DFT results

The (110) surface plane of Pd8Zn2Sb (C2/m) (11.6 Å film) was studied in r2SCAN+SOC, where its DOS near EF (about ±0.2 eV) equals 0.447 states/eV per atom.

The (001) surface plane of AgFeO2 (C2/c) (5.0 Å film) was studied in HSE06, where its E_vac − E_VBM equals 5.71 eV.

The (311) surface plane of γ′-Ni3Al (5.3 Å film) was studied in vdW-DF2, where its vacuum work function equals 4.84 eV.

Within rVV10, the point defect H_i (q = 0) in Hf4NbN4 (I4/m) (36-atom cell, from the pure elements) (remark: doubtful: it includes the strain energy of another functional's geometry) is found to have a ΔEf of -0.40 eV.

Within optPBE-vdW, a neutral F vacancy (next to 6 F and 3 Y) in YF3 (P-3c1) (24-atom cell, F-rich) is found to have a ΔEf of 6.33 eV.

Within HSE06, the point defect Zn_Ga (site 3 of 4) in Ga4AlP2Sb3 (R3m) (1 in 16) is found to have a calculated max. energy gap near EF of 0.441 eV and a calculated E_LUMO − E_HOMO of 0.000 eV.

As measured, Ba4Ru3O10 (Cmce) has an ordered moment of 1 μB (for Ru, roughly, the largest, on the Ru at the trimers' ends). Ba4Ru3O10 (Cmce) was studied in HSE06, where its largest atomic spin magnetic moment equals 1.227 Bohr magnetons.

Within r²SCAN, molybdenum-site vanadium in monoclinic HfMo2O8 (C2/c) (1 in 8) is found to have a net spin magnetization integrated over the cell of 1 Bohr magnetons and a largest atomic spin magnetic moment of 0.709 Bohr magnetons.